{"formula": "KLaSn2O6", "sg": "Fm-3m", "xc": "DFT (PBE)", "remark": "doubtful", "directionally averaged hole effective mass (harmonic mean) [m0]": 1.150, "C11 [GPa]": 282.2, "VRH Poisson's ratio": 0.258, "longitudinal acoustic velocity (polycrystalline average) [km/s]": 6.515}
{"formula": "MgCdZnO3", "sg": "P3m1", "case": "-2% biaxial strain in the (11-20) plane", "xc": "DFT (r2SCAN)", "remark": "doubtful", "directionally averaged hole effective mass (harmonic mean) [m0]": 1.112}
{"formula": "YGaAl2N4", "sg": "C2/m", "case": "-1% uniaxial strain along [100]", "xc": "DFT (PBEsol)", "directionally averaged hole effective mass (harmonic mean) [m0]": 0.436, "E_strain [meV/atom]": 1.336, "σ_uniaxial (tensile > 0) [GPa]": -4.087}
{"formula": "W2Se3S", "case": "sheet, +2.4% biaxial strain in its plane", "xc": "DFT (r2SCAN)", "directionally averaged hole effective mass (harmonic mean) [m0]": 1.806, "E_strain [meV/atom]": 17.16, "mean in-plane 2D stress (positive = tensile) [N/m]": 3.593}
{"formula": "La2LuAlO6", "sg": "C2/m", "case": "+0.8% uniaxial strain along [001]", "xc": "PBE+D3", "directionally averaged hole effective mass (harmonic mean) [m0]": 1.381, "E_strain [meV/atom]": 0.657, "σ_uniaxial (tensile > 0) [GPa]": 2.049}
{"formula": "CsLiS", "sg": "P63/mmc", "xc": "DFT (PBE)", "directionally averaged hole effective mass (harmonic mean) [m0]": 0.943, "arithmetic mean of the Voigt and Reuss shear moduli [GPa]": 15.96, "polycrystalline Young's modulus (Hill) [GPa]": 39.07, "C11 [GPa]": 47.13, "C12 [GPa]": 13.29}
{"formula": "BaAl2ZrO6", "sg": "R32", "case": "at 1.5 GPa", "xc": "DFT (PBE)", "directionally averaged hole effective mass (harmonic mean) [m0]": 1.052}
{"formula": "InAl5P6", "sg": "P3m1", "xc": "revPBE+D3", "directionally averaged hole effective mass (harmonic mean) [m0]": 0.397}
{"formula": "In3AlPAs3", "sg": "R3m", "case": "+0.75% biaxial strain in the (0001) plane", "xc": "PBE+D3(BJ)", "directionally averaged hole effective mass (harmonic mean) [m0]": 0.081}
{"formula": "MoWO6", "sg": "P4mm", "case": "+2.4% biaxial strain in the (110) plane, other dimensions held", "xc": "DFT (PBEsol)", "remark": "doubtful: the cells may differ in a second way, such as a distortion that only some of them made, so their differences needn't come from the stated change", "directionally averaged hole effective mass (harmonic mean) [m0]": 2.001, "E_strain [meV/atom]": 16.87}
{"formula": "GaYBN3", "sg": "P3m1", "xc": "DFT (PBEsol)", "directionally averaged hole effective mass (harmonic mean) [m0]": 0.606}
{"formula": "LiBiCl4", "case": "sheet", "xc": "DFT (PBEsol)", "directionally averaged hole effective mass (harmonic mean) [m0]": 1.134}
{"formula": "Sc3InAlN5", "sg": "I4mm", "case": "+1% biaxial strain in the (110) plane", "xc": "DFT (PBE)", "directionally averaged hole effective mass (harmonic mean) [m0]": 0.342}
{"formula": "Pb2HfZrO6", "sg": "Fm-3m", "case": "on the lattice of Pb2HfTiO6", "xc": "DFT (r2SCAN)", "directionally averaged hole effective mass (harmonic mean) [m0]": 0.449}
{"formula": "Hf3Ti3N4O6", "sg": "Cm", "case": "+2.4% biaxial strain in the (001) plane", "xc": "DFT (r2SCAN)", "directionally averaged hole effective mass (harmonic mean) [m0]": 1.719, "average in-plane stress (σxx + σyy)/2 (tensile > 0) [GPa]": 9.389}
{"formula": "CaMg2Bi2", "sg": "P-3m1", "case": "+1.5% uniaxial strain along [0001]", "xc": "DFT (PBEsol)", "directionally averaged hole effective mass (harmonic mean) [m0]": 0.119, "E_strain [meV/atom]": 0.975, "σ_uniaxial (tensile > 0) [GPa]": 0.791, "observed": "unstrained CaMg2Bi2 (P-3m1): hole mass = 0.46 m_e (single crystal, density-of-states mass from room-temperature Seebeck and Hall data)"}
{"formula": "GeHf2O6", "sg": "C2", "xc": "DFT (PBE)", "remark": "doubtful", "directionally averaged hole effective mass (harmonic mean) [m0]": 3.444}
{"formula": "InAl3O6", "sg": "R3", "xc": "DFT-LDA", "directionally averaged hole effective mass (harmonic mean) [m0]": 2.158}
{"formula": "KZnCO3F", "sg": "P-6m2", "case": "on the lattice of KCdCO3F", "xc": "DFT-LDA", "remark": "doubtful", "directionally averaged hole effective mass (harmonic mean) [m0]": 2.426}
{"formula": "Ca2GaSbO6", "sg": "P4/mmm", "xc": "DFT (PBE)", "remark": "doubtful", "directionally averaged hole effective mass (harmonic mean) [m0]": 1.208}
{"formula": "Sr2ZrSnO6", "sg": "C2/m", "case": "+1.5% biaxial strain in the (001) plane", "xc": "DFT (PBE)", "remark": "doubtful", "directionally averaged hole effective mass (harmonic mean) [m0]": 2.181}
{"formula": "In5AlP6", "sg": "Pm", "case": "+2% biaxial strain in the (001) plane, other dimensions held", "xc": "DFT (PBE)", "directionally averaged hole effective mass (harmonic mean) [m0]": 0.129, "E_strain [meV/atom]": 9.269, "average in-plane stress (σxx + σyy)/2 (tensile > 0) [GPa]": 2.814}
{"formula": "α-GaPO4", "sg": "P3121", "case": "-1.5% biaxial strain in the (0001) plane", "xc": "DFT (PBE)", "remark": "doubtful: the differences between the cells may be largely numerical noise or rounding", "directionally averaged hole effective mass (harmonic mean) [m0]": 8.683}
{"formula": "Ga6NP5", "sg": "C222", "case": "+2.4% biaxial strain in the (001) plane", "xc": "GLLB-SC", "directionally averaged hole effective mass (harmonic mean) [m0]": 0.220}